- BaLaRuGeO (#129): r2SCAN meta-GGA atomic volume 22.3 Å³/atom
- CdSbP (C2): r²SCAN+rVV10 atomic volume 26.3 Å³/atom
- BaCa8Ga9Ta3Si6O42 (#5): r²SCANh atomic volume 12.5 Å³/atom
- Li7Au2 (#164): r2SCAN meta-GGA atomic volume 15.6 Å³/atom
- Zr2CSb2 (#194): r2SCAN meta-GGA atomic volume 23.1 Å³/atom
- Ti2GaGeC (#62): r2SCAN meta-GGA atomic volume 14.7 Å³/atom
- Na7Pr16InAlRu7O48 (#2): r2SCAN meta-GGA atomic volume 13.0 Å³/atom
- SrCN2 (Pnnm): r2SCAN meta-GGA atomic volume 16.3 Å³/atom [lab value: SrCN2 (R-3m): volume 17.12 Å³/atom (293 K, diffraction)]
- Nb3Fe3Al2 (#166): r2SCAN meta-GGA atomic volume 14.7 Å³/atom
- Rb2HfTe3 (#15): r²SCAN+rVV10 atomic volume 40.7 Å³/atom
- Rh2PtSn (#166): r2SCAN meta-GGA atomic volume 15.5 Å³/atom
- Ti7C6 (#166): r2SCAN meta-GGA atomic volume 10.9 Å³/atom
- Li2Tl3AgIn6Se12 (#8): r²SCAN+rVV10 atomic volume 25.3 Å³/atom
- LiInN (P-6m2): r2SCAN meta-GGA atomic volume 13.3 Å³/atom
- BaSn3 (#194): r2SCAN meta-GGA atomic volume 32.5 Å³/atom [lab value: volume 30.93 Å³/atom (120 K, diffraction)]
- Ca7AgGe7(PF6)F42 (R3): r2SCAN meta-GGA atomic volume 13.9 Å³/atom
- o-HfO2 (#29): r2SCAN meta-GGA atomic volume 11.1 Å³/atom [lab value: HfO2 (P21/c): volume 11.53 Å³/atom (diffraction)]
- ZrSn2N4 (#91): r²SCAN+rVV10 atomic volume 13.3 Å³/atom
- Mg34SiTe36 (#6): r²SCAN+rVV10 atomic volume 33.4 Å³/atom
- LaOF (Pnma): r2SCAN meta-GGA atomic volume 14.8 Å³/atom [lab value: LaOF (R-3m): volume 15.96 Å³/atom (diffraction)]
- CrTa5S4 (#39): r2SCAN meta-GGA atomic volume 17.6 Å³/atom
- InAl3O6 (#146): SCAN atomic volume 9.4 Å³/atom
- SrZrN2 (#166): r2SCAN meta-GGA atomic volume 14.6 Å³/atom
- Pd2Nb5Mo2N6 (#160): r²SCAN+rVV10 atomic volume 11.6 Å³/atom
- LaNiIn2 (#63): r2SCAN meta-GGA atomic volume 22.6 Å³/atom
- AgGaAl2S5 (#4): HSE06 hybrid DFT atomic volume 21.8 Å³/atom
- In4Se3 (#166): r²SCAN+rVV10 atomic volume 25.8 Å³/atom
- Th4ZrAgIn2 (#140): r2SCAN meta-GGA atomic volume 27.6 Å³/atom
- La2Pt2O7 (#227): r2SCAN meta-GGA atomic volume 13.3 Å³/atom
- Pd5Si2 (C2/c): r2SCAN meta-GGA atomic volume 14.7 Å³/atom
- CsHf12In3Bi3 (#164): r²SCAN+rVV10 atomic volume 24.8 Å³/atom
- Hf4AlN2 (Cmcm): r²SCAN+rVV10 atomic volume 15.0 Å³/atom